DFT results

Task: estimate the r2SCAN result for MgRhIr2 [Imma, no. 74].
Answer: mean atomic volume 14.3 Å^3/atom

Q: What does r2SCAN give for NaScCu2P2 [P-3m1, no. 164]?
A: The mean atomic volume is 16.9 Å^3/atom.

Task: estimate the r²SCAN+rVV10 result for La2AsTe [P4/mmm, no. 123].
Answer: mean atomic volume 31.6 Å^3/atom

Task: estimate the r2SCAN result for Zr2Ga [P-62m, no. 189].
Answer: mean atomic volume 20.7 Å^3/atom
When Zr2Ga (I4/mcm) is measured, the volume is 20.39 Å³/atom (diffraction).

Q: What does r²SCAN+U give for CsRbMnF6 [F-43m, no. 216]?
A: The mean atomic volume is 18.6 Å^3/atom.

Task: estimate the r²SCAN+rVV10 result for Pa6BCl15 [Im-3m, no. 229].
Answer: mean atomic volume 28.0 Å^3/atom

Q: What does r²SCAN+rVV10 give for C6H6O2S [P2_1/c, no. 14]?
A: The mean atomic volume is 10.0 Å^3/atom.
In the lab, C6H6O2S (P21/c) shows a volume of 11.12 Å³/atom (293 K, diffraction).

Q: What does r2SCAN give for Sr3Rh2O9 [R-3c, no. 167]?
A: The mean atomic volume is 12.8 Å^3/atom.